Simulation summary

Ni8Ta5 (R-3m, No. 166)
functional: vdW-DF3-opt2
near-Fermi-level density of states (DOS, window half-width ≈ 0.4 eV): 0.774 states/eV per atom

AuCo4Nb (F-43m, No. 216), neutral H interstitial defect, 24-atom simulation cell
functional: DFT-r2SCAN
maximum atomic displacement in the host lattice: 0.097 angstrom

BiGa5Sr5 (P-6m2, No. 187), neutral Bi on the Ga site (12-fold site), 33-atom supercell, elemental reference states
functional: SG4
remark: doubtful: it includes the strain energy of another functional's geometry
E_form: 0.6 eV

Rb2PdO2 (Immm), F substituting for O, 1 in 14
functional: DFT-HSE06
lattice constant a: 3.224 angstrom
cell length b: 6.252 angstrom
lattice constant c: 9.071 angstrom
average of the 2 shortest interatomic distances from the doping site: 2.355 angstrom
relative change in mean atomic volume: 1.595 %

Li6NbO8Ta (P-1, No. 2)
functional: BLYP
remark: doubtful: it includes the strain energy of another functional's geometry
mixing energy relative to Li3TaO4 and Li3NbO4 in the C2/m structure: -0.135 meV/atom

AuPSr (I-4m2, No. 119)
functional: DFT (LDA)
near-Fermi-level density of states (DOS, window half-width ≈ 0.2 eV): 0.208 states/eV per atom

Hf3Zn3N (Fd-3m), S substituting for N, 1 in 4
functional: DFT-HSE06
near-Fermi-level density of states (DOS, window half-width ≈ 0.4 eV): 0.468 states/eV per atom

As2BaRu2, (101) surface slab, ~8 Å thick, indexed on the ordered crystal's axes, outermost As replaced by P
functional: DFT (LDA)
near-Fermi-level density of states (DOS, window half-width ≈ 0.2 eV): 0.808 states/eV per atom

Ir3La2MnP4 (P-4m2, No. 115), neutral Mn on the P site (site 1 of 3), 30-atom simulation cell
functional: DFT-HSE06
near-Fermi-level density of states (DOS, window half-width ≈ 0.4 eV): 0.346 states/eV per atom
spin polarization near E_F: 1.94 %
total magnetic moment per cell: 15.22 μ_B
largest local magnetic moment (spin contribution): 4.018 μ_B

Ba4I4Po (C2/m, No. 12)
functional: PET-MAD-S 1.6 (machine-learned potential)
remark: without LO-TO splitting
highest optical phonon frequency at Γ: 104 cm⁻¹

bismuth(I) iodide (P-1, No. 2), neutral I vacancy defect (site 3 of 4), 32-atom simulation cell
functional: HSE06+D3(BJ)
theoretical maximum gap around the Fermi energy: 0.714 eV
theoretical HOMO-LUMO gap: 0.714 eV
total magnetic moment per cell: 1 μ_B
largest local magnetic moment (spin contribution): 0.411 μ_B
measured: BiI (C2/m): band gap 0.17 eV (roughly, a direct gap, at 80 K, by angle-resolved photoemission, on a single crystal)

Cd3PbSeTe3 (Pmm2, No. 25), neutral Te on the Se site, 32-atom supercell, elemental reference states
functional: r2SCAN+SOC
remark: doubtful: it includes the strain energy of another functional's geometry
E_form: 0.4 eV